## La₂CaTe₄ in I4̄2d
HSE06 results
average volume per atom: 32 Å³ per atom

## MgSrF₄ in Cmc2₁
r2SCAN results
E_form: -4.0 eV per atom

## Si5O(PO4)6 in R-3
r²SCAN+rVV10 results
average volume per atom: 12 Å³ per atom

## Al₃IrZr₂ in R3̄m, (202̄5) slab
r2SCAN results
work function Φ: 4.0 eV

## Ba2SiTe4 in P21/m
r2SCAN results
mass density: 5.05 g/cm^3
decomposition energy (negative if stable): -4 meV per atom
crystal binding energy relative to isolated atoms: 3.83 eV per atom
experiment: density 5.2 g/cm³ (monoclinic, calculated from lattice parameters, X-ray)

## Na2W2O7 in Cmc21
G0W0@r²SCAN (with r²SCAN's spin-orbit coupling added) results
calculated lowest direct G₀W₀ quasiparticle gap including SOC: 4.14 eV
calculated direct QP gap minus fundamental QP gap (G_0W_0, SOC included): 0.23 eV

## Ni₆Si₂B in P6̄2m
r2SCAN results
net magnetization: 0.0 μB per atom

## Rb3NaRu2O8 in P-3m1
r2SCAN results
E_form: -1.5 eV per atom

## LiSbS in P4/nmm, (101) slab
r2SCAN results
surface energy: 0.2 J m⁻²

## Ag2CdGeSe4 in Pc
r2SCAN results
incompressibility: 50 GPa
elastic shear modulus: 14 GPa
E: 37.6 GPa

## rock salt ScS
PBEsol results
average volume per atom: 17 Å³ per atom
experiment: volume 17.23 Å³/atom (diffraction)

## HgZnSeS in R3m
r²SCAN+rVV10 results
elastic shear modulus: 20 GPa
E: 54 GPa